Computed values

Q: What does HSE12s give for LaPt₃Al₂ in P6/mmm (+2.25% shear strain between [0001] and [11-20])?
A: The DOS within ~0.2 eV of EF is 0.304 states/eV per atom, the ΔE vs. the undeformed cell is 2.160 meV atom⁻¹ and the shear stress is 1.696 GPa.

Task: estimate the PBEsol result for Ga₄Al₂P₃As₃ in P-4m2 (+4.5% uniaxial strain along [100], other dimensions held) (remark: doubtful).
Answer: orientationally averaged electronic relative permittivity εr,∞ 11.47 and n∞ (orientational average) 3.387

Task: estimate the HSE06 result for MgLaY in I4mm (+3.38% shear strain between [110] and [001]).
Answer: DOS within ~0.4 eV of EF 0.988 states/eV per atom, ΔE vs. the undeformed cell 3.779 meV atom⁻¹ and shear stress 1.151 GPa

Q: What does optB88-vdW give for Pt4PdAu in P2/m?
A: The DOS within ~0.4 eV of EF is 1.330 states/eV per atom.

Task: estimate the r2SCAN result for tungsten diphosphide (WP₂) in Cmc2₁ (-2% biaxial strain in the (001) plane).
Answer: computed VBM–CBM gap 0.00 eV
As measured, unstrained WP2 (Cmc21) has a band gap of 0 eV (a metal, no gap).

Task: estimate the HSE06 result for SrIrZn₂ in R3m.
Answer: second-order elastic constant C13 22.44 GPa, second-order elastic constant C33 87.99 GPa, second-order elastic constant C44 12.85 GPa, Voigt-Reuss-Hill Poisson ratio ν_VRH 0.337, vL (polycrystal) 3.530 km s⁻¹ and shear sound speed (polycrystalline) 1.749 km s⁻¹

Task: estimate the PBEsol result for ScZrRuCo in P4mm (-2.4% biaxial strain in the (100) plane).
Answer: average volume per atom 15.3 Å^3/atom

Task: estimate the BEEF-vdW result for boron nitride (BN) in Fmm2 (remark: doubtful: it relaxed to a cell whose proportions differ from the given one's by over 8%; without LO-TO splitting).
Answer: highest phonon wavenumber at q = 0 (without LO–TO splitting) 1334 cm⁻¹
As measured, BN (hexagonal, AA' stacking, P63/mmc) has a highest zone-centre phonon of 1366 cm⁻¹ (Raman spectroscopy).

Task: estimate the HSE06 result for GaAlN2 in P4/mmm (+3% uniaxial strain along [100], other dimensions held).
Answer: computed direct band gap 3.028 eV

Task: estimate the r2SCAN result for Sc5SbP4 in Immm.
Answer: average volume per atom 20.1 Å^3/atom

Q: What does AM05 give for ScPt in Cmcm?
A: The DOS within ~0.2 eV of EF is 0.750 states/eV per atom and the avg. Fermi velocity vF is 3.930 10⁵ m/s.

Q: What does PBEsol give for Cd₃Mg₃S₄Se₂ in P3m1?
A: The static k value is 8.2.

Task: estimate the PBEsol result for Ga₅B₃P₈ in R3m (remark: without LO-TO splitting).
Answer: highest phonon wavenumber at q = 0 (without LO–TO splitting) 723 cm⁻¹

Q: What does PBEsol give for TaTiFe4 in F-43m (on the lattice of HfTiFe4) (remark: without LO-TO splitting)?
A: The highest phonon wavenumber at q = 0 (without LO–TO splitting) is 383 cm⁻¹.

Q: What does PET-OMat-S (machine-learned potential) give for W₂Rh₃Zn in P4/mmm?
A: The formation energy from the elements is -0.27 eV/atom.

Q: What does r²SCAN-L give for Y₂LuAuZn₂ in P-3m1?
A: The DOS within ~0.2 eV of EF is 0.689 states/eV per atom.